Simulation summary

Calculations on K2MnPdF6 (space group Fm-3m) with r2SCAN+U yield a largest atomic moment of 4.07 μB, a magnetisation of 0.23 T and a lead of parallel spins over the best other order of 59 meV per magnetic atom.

With vdW-DF3-opt2, we obtain for SrGa2S4 (space group I-4) a net moment of 0.0 μB/atom.

Calculations on Be4Si2O7(OH)2 (space group Cmc21) with DD-r2SCANH yield an excess of the least direct gap over the band gap by DD-r2SCANH of 0.19 eV.

Calculations on ScRhSi (space group Pnma) with r2SCAN yield a density of 6.12 g/cm³, a cohesive energy of 5.89 eV/atom and a states at Fermi level of 0.348 per eV per atom.

With r2SCAN+rVV10, we obtain for Cr2O4(IO3) (space group P1) an energy of formation of -1.4 eV/atom.

With r2SCAN+rVV10, we obtain for NaGeIrO5 (space group C2/c) an energy of formation of -1.4 eV/atom.

Calculations on PbSe (space group R-3c) with PBE yield a volume of 32 Å³/atom. Experiment gives PbSe (Fm-3m) a volume of 28.67 Å³/atom (298 K, diffraction).

Calculations on NaBF4 (space group P21/m) with r2SCAN yield a shear modulus of 7 GPa and a Young's modulus of 19 GPa.

With r2SCAN, we obtain for Mn6PtAu2 (space group Fmmm) a largest atomic moment of 3.96 μB, a magnetisation of 0.00 T, a size of the spin polarisation at Fermi level of 0.0 % and a lead of parallel spins over the best other order of -369 meV per magnetic atom.

Calculations on CsAgBTe2 (space group C222) with HSE06 yield a theoretical least direct gap of 2.33 eV.

Calculations on Li2CaAs2 (space group I4/mmm) with HSEsol yield a density of 3.64 g/cm³ and an energy above competing phases of 30 meV/atom.

With r2SCAN, we obtain for β-Mg3As2 (space group P-3m1) an energy of formation of -0.8 eV/atom. Experiment gives Mg3As2 (phase not stated) a formation enthalpy of -371.5 kJ/mol (298 K).

With rev-vdW-DF2, we obtain for As2Te3 (space group Cm) a net moment of 0.0 μB/atom.

With r2SCAN+rVV10, we obtain for CaTcO3 (space group Pnma) a theoretical band gap of 1.4 eV.

Calculations on NbNi7Te3 (space group Cmcm) with r2SCAN+rVV10 yield an energy of formation of -0.2 eV/atom.

With r2SCAN+rVV10, we obtain for KNa2GdBr6 (space group P21) a capacity for Na of the first step of oxidation of 74 mAh/g and a capacity for Na of the first step of reduction of 19 mAh/g.

With PBE, we obtain for SrSnP (space group P4/nmm) a volume of 29 Å³/atom.

With r2SCAN+rVV10, we obtain for RbMnFeS3 (space group C2/c) a largest atomic moment of 3.99 μB, a magnetisation of 0.00 T and a lead of parallel spins over the best other order of -328 meV per magnetic atom.

Calculations on ThPb (space group P6322) with r2SCAN yield a net moment of 0.0 μB/atom.

With r2SCAN+U, we obtain for rhombohedral perovskite LaCoO3 a volume of 12 Å³/atom. Experiment gives LaCoO3 (Pm-3m) a volume of 11.15 Å³/atom (diffraction).

Calculations on KAlSe2 (space group I4/mcm) with r2SCAN+rVV10 yield an energy of formation of -1.3 eV/atom.

Calculations on matlockite-type SrIF with HSEsol yield a net moment of 0.0 μB/atom.

Calculations on SrCaPb (space group Pnma) with HSE06 yield an energy of formation of -0.7 eV/atom.

Calculations on KTl2GaF6 (space group R-3) with PBEsol yield a volume of 17 Å³/atom.

With r2SCAN, we obtain for Ti9N (space group P63/mmc) an energy of formation of -0.4 eV/atom.

With r2SCAN, we obtain for CsNiPb4 (space group I4/mcm) a density of 8.35 g/cm³, an energy above competing phases of 89 meV/atom, a cohesive energy of 2.86 eV/atom and a states at Fermi level of 0.80 per eV per atom.

With r2SCAN+U+rVV10, we obtain for Mo3O3Cl11 (space group Cm) (remark: the magnetic order is undecided) a largest atomic moment of 0.39 μB, a magnetisation of 0.03 T and a lead of parallel spins over the best other order of 0.0 meV per magnetic atom.

With r2SCAN, we obtain for Eu2PtSbCl (space group R3m) a largest atomic moment of 6.90 μB, a magnetisation of 1.21 T, a size of the spin polarisation at Fermi level of 75 % and a lead of parallel spins over the best other order of 11 meV per magnetic atom.

Calculations on Ba3VO3(BO3) (space group P-1) with r2SCAN+U yield a net moment of 0.0 μB/atom.

Calculations on AgBiS2 (space group Fd-3m) with PBEsol yield a net moment of 0.0 μB/atom.

With r2SCAN, we obtain for BaPd4Ag (space group Cmmm) an energy of formation of -0.4 eV/atom.

With r2SCAN, we obtain for BaGa2 (space group Imma) a bulk modulus of 38 GPa.